First-principles data

crystal & space group & system & lab value & method & remark & result \\
\hline
Mn15S15SrTe & R3m, no. 160 & - & - & HSE06 & - & volume 18.7 Å³ per atom \\
ErZnSi (erbium zinc silicide) & P63/mmc, no. 194 & - & - & r²SCAN & 4f moments left out & magnetization M 0.00 μ_B/atom \\
SbTe & Pm & - & - & r²SCAN+rVV10 & - & crystal density 6.50 g/cm^3; signed distance to the hull of all other phases (positive above) 31 meV/atom; cohesive energy (E_coh) 2.73 eV atom⁻¹; DOS at the Fermi level 0.43 per eV per atom \\
H6SiC2P2O6 & P63, no. 173 & - & - & HSE06 & - & calculated energy gap 6.77 eV \\
Ge3O8Pt & C2/c, no. 15 & - & - & an optimally tuned hybrid (PBE-based) & - & tuned amount of Fock exchange in the short range 24.1 %; position variance ⟨r²⟩ − ⟨r⟩² of the tuning Wannier function 0.85 Å² \\
CNScW & P63mc, no. 186 & (10-14) surface plane & - & r²SCAN & - & specific surface energy 2.95 J m-2 \\
As8Bi23MoTe24 & P1, no. 1 & - & - & r²SCAN+rVV10 & the magnetic order is undecided & magnetization M 0.05 μ_B/atom \\
Ba3S5Se2Zr2 & P42/mnm, no. 136 & - & - & HSE06 & - & calculated direct band gap 1.40 eV; calculated SOC-corrected band gap 1.40 eV \\
C15 Co2Hf & Fd-3m, no. 227 & (331) surface plane & - & r²SCAN & - & specific surface energy 2.57 J m-2 \\
SrMgSn2O6 & R-3 & - & - & r²SCAN & - & formation energy -2.34 eV atom⁻¹ \\
KBa3SiS3 & I-43m & - & - & r²SCAN & - & crystal density 3.61 g/cm^3; signed distance to the hull of all other phases (positive above) 78 meV/atom; cohesive energy (E_coh) 4.33 eV atom⁻¹ \\
Al2CuN4P & Pmn21, no. 31 & - & - & DD-r²SCANH with spin-orbit coupling & - & calculated energy gap 4.52 eV \\
Li2O4Te & C2/c, no. 15 & - & - & G0W0@r²SCAN (with r²SCAN's spin-orbit coupling added) & - & calculated G0W0+SOC direct band gap 5.29 eV; calculated minimum direct gap minus fundamental gap from G0W0 with spin-orbit coupling 0.03 eV \\
MgCd2ZnSe4 (magnesium cadmium zinc selenide) & I-4, no. 82 & - & - & DD-r²SCANH with spin-orbit coupling & - & smallest vertical gap relative to the band gap Eg, both from DD-r2SCANH 0.00 eV \\
B3N3Sb4 & P321, no. 150 & - & - & r²SCAN & - & signed distance to the hull of all other phases (positive above) 37 meV/atom \\
Na-Li-Cu-Sn compound NaLi12Cu5Sn6 & P3m1, no. 156 & - & - & r²SCAN & - & incompressibility 48 GPa \\
As2Te3 & P-3c1 & - & As2Te3 (C2/m): volume 28.45 Å³/atom (diffraction) & r²SCAN+rVV10 & - & volume 29.4 Å³ per atom \\
Ta2MoO6 & P2/m & - & - & r²SCAN+U & - & volume 11.9 Å³ per atom \\
Ca4I12LiNaRb2 & P21/c, no. 14 & - & - & r²SCAN+rVV10 & - & formation energy -1.73 eV atom⁻¹ \\
Ag6Be3Sn2MoTe11Br & Cm & - & - & r²SCAN+rVV10 & - & crystal density 5.89 g/cm^3; signed distance to the hull of all other phases (positive above) 168 meV/atom; cohesive energy (E_coh) 3.13 eV atom⁻¹ \\
3R-ZrCl2 & R3m & - & - & HSE06+D3 & - & calculated energy gap 1.38 eV \\
LaCoAl & P4/nmm & - & - & r²SCAN & - & volume 20.7 Å³ per atom \\
CuScTi2N4 & P-3m1 & - & - & r²SCAN & - & shear modulus 66 GPa; E 179 GPa \\
Re-Ni-Ir compound Re3Ni2Ir & Pmma, no. 51 & - & - & r²SCAN & - & volume 13.2 Å³ per atom \\